Simulation summary

Within DFT-r2SCAN, Ti substituting for Sc in Sc4C3 (I-43d) (1 in 32) is found to have a lattice constant a of 7.187 Å, a mean distance from the doped site to its 3 nearest neighbours of 2.066 Å and a change in volume per atom of -0.653 %.
Within DFT-r2SCAN, Si substituting for Ga (site 2 of 2) in CdGa4O7 (C2/c) (1 in 8) is found to have a lattice constant a of 13.07 Å, a lattice constant b of 9.143 Å, a lattice constant c of 5.536 Å, a mean distance from the doped site to its 4 nearest neighbours of 1.650 Å and a change in volume per atom of -0.139 %.
La8SbP3Te4 (R-3m) was studied in DFT-r2SCAN, where its lattice constant a equals 8.891 Å and its lattice constant c equals 22.39 Å.
Pt-site Pd (next to 6 Ag and 6 Pt) in Ag2Pt7 (P-31m) (1 of 21 replaced) was studied in DFT-PBEsol, where its lattice constant a equals 4.784 Å, its lattice constant c equals 6.927 Å, its mean distance from the doped site to its 12 nearest neighbours equals 2.777 Å and its change in volume per atom equals -0.131 %.
4H-Ge (P63/mmc) was studied in DFT-r2SCAN, where its lattice constant a equals 4.005 Å and its lattice constant c equals 13.13 Å. Measurements on it find a = 3.99, c = 13.107 Å (4-layer polytype, powder X-ray diffraction refinement).
Ti substituting for Hf in HfNb2P (Cmcm) (1 in 6) was studied in DFT-r2SCAN, where its lattice constant a equals 3.499 Å, its lattice constant b equals 9.853 Å, its lattice constant c equals 8.011 Å, its mean distance from the doped site to its 15 nearest neighbours equals 3.112 Å and its change in volume per atom equals -0.911 %.
Within DFT-r2SCAN, Pd-site Pt in GaPdLa (P-6m2) (5.56% Pt doping) is found to have a lattice constant a of 4.469 Å, a lattice constant c of 3.994 Å, a mean distance from the doped site to its 3 nearest neighbours of 2.578 Å and a change in volume per atom of 0.053 %.
Within DFT-PBEsol, a (10-10)-oriented slab of NiCoGe (thickness ≈ 11 Å, indices referred to the ordered cell) (remark: doubtful) is found to have a lattice constant a of 2.726 Å, a lattice constant b of 6.579 Å, a mean distance to the nearest neighbour of 2.373 Å and a height between the outermost atoms of 9.750 Å.
Mo-site Hf (next to 4 Mo and 12 Ru) in Ru7Mo3Ti3 (R3m) (1 of 12 replaced) was studied in DFT-r2SCAN, where its lattice constant a equals 5.088 Å, its lattice constant c equals 26.38 Å, its mean distance from the doped site to its 16 nearest neighbours equals 3.038 Å and its change in volume per atom equals 0.874 %.
Within DFT-r2SCAN, Mg4Ag3Sn (R-3m) is found to have a lattice constant a of 4.750 Å and a lattice constant c of 23.75 Å.
Si substituting for Se (next to 2 Cu and 2 Ge) in orthorhombic Cu2GeSe3 (Imm2) (1 in 15) was studied in DFT-r2SCAN, where its lattice constant a equals 3.930 Å, its lattice constant b equals 11.63 Å, its lattice constant c equals 5.612 Å, its mean distance from the doped site to its 4 nearest neighbours equals 2.357 Å and its change in volume per atom equals -0.871 %.
wurtzite-stannite Cu2MgSiS4 was studied in DFT-r2SCAN, where its lattice constant a equals 7.542 Å, its lattice constant b equals 6.406 Å and its lattice constant c equals 6.170 Å. Experimentally, it has a = 7.563, b = 6.448, c = 6.179 Å (single crystal, single-crystal X-ray diffraction, on the paper's own axes).
Pd5Au2Ag (Pbam) was studied in DFT-r2SCAN, where its lattice constant a equals 5.651 Å, its lattice constant b equals 11.29 Å and its lattice constant c equals 3.961 Å.
Within DFT-r2SCAN, In-site Cd in InAg2NaCl6 (R3) (14.3% Cd doping) is found to have a lattice constant a of 6.786 Å, a lattice constant c of 18.28 Å, a mean distance from the doped site to its 6 nearest neighbours of 2.642 Å and a change in volume per atom of -0.015 %.
K-site Tl in AlKRbF5 (Pmmm) (1 of 4 replaced) was studied in DFT-r2SCAN, where its lattice constant a equals 3.728 Å, its lattice constant b equals 5.972 Å, its lattice constant c equals 6.222 Å, its mean distance from the doped site to its 10 nearest neighbours equals 2.898 Å and its change in volume per atom equals 1.796 %.
Ge-site Al in Pt2YGe (Pnma) (1 of 8 replaced) was studied in DFT-r2SCAN, where its lattice constant a equals 7.352 Å, its lattice constant b equals 7.050 Å, its lattice constant c equals 5.625 Å, its mean distance from the doped site to its 9 nearest neighbours equals 2.718 Å and its change in volume per atom equals -0.035 %.
Cu5Au4Ni (P4/mmm) was studied in DFT-r2SCAN, where its lattice constant a equals 2.819 Å, its lattice constant c equals 17.35 Å, its density equals 14.02 g/cm³, its mean distance to the nearest neighbour equals 2.618 Å and its shortest distance between two atoms equals 2.434 Å.
Within DFT-r2SCAN, HfNi6Si4 (P-6m2) is found to have a lattice constant a of 6.524 Å and a lattice constant c of 3.567 Å.
Cd-site Au (site 1 of 2) in ordered Cd0.75Zn0.25Te (P-4m2) (1 of 12 replaced) was studied in DFT-r2SCAN, where its lattice constant a equals 4.505 Å, its lattice constant c equals 13.06 Å, its mean distance from the doped site to its 4 nearest neighbours equals 2.732 Å and its change in volume per atom equals -1.065 %.
Within DFT-r2SCAN, Mn-site Cu in Al2AgMn (P4/mmm) (1 of 8 replaced) is found to have a lattice constant a of 2.827 Å, a lattice constant c of 7.458 Å, a mean distance from the doped site to its 12 nearest neighbours of 2.687 Å and a change in volume per atom of -0.350 %.
Within r²SCAN+D3(BJ), Nb2ZrSnS8 (P2/m) is found to have a lattice constant a of 6.272 Å, a lattice constant b of 3.514 Å and a lattice constant c of 11.63 Å.
Ta substituting for V (9-fold site) in V3Al (P4/mmm) (4.17% Ta) was studied in DFT-r2SCAN, where its lattice constant a equals 3.081 Å, its lattice constant c equals 5.865 Å, its mean distance from the doped site to its 9 nearest neighbours equals 2.703 Å and its change in volume per atom equals 1.209 %.
Within DFT-r2SCAN, Cu-site Fe in Cu4ScLa (Cmmm) (1 of 16 replaced) is found to have a lattice constant a of 4.250 Å, a lattice constant b of 7.375 Å, a lattice constant c of 6.914 Å, a mean distance from the doped site to its 7 nearest neighbours of 2.649 Å and a change in volume per atom of 0.423 %.
Ti-site Na in Ti2CaO4 (Cmcm) (25% Na doping) was studied in DFT-r2SCAN, where its lattice constant a equals 3.002 Å, its lattice constant b equals 9.964 Å, its lattice constant c equals 10.45 Å, its mean distance from the doped site to its 6 nearest neighbours equals 2.336 Å and its change in volume per atom equals 4.540 %.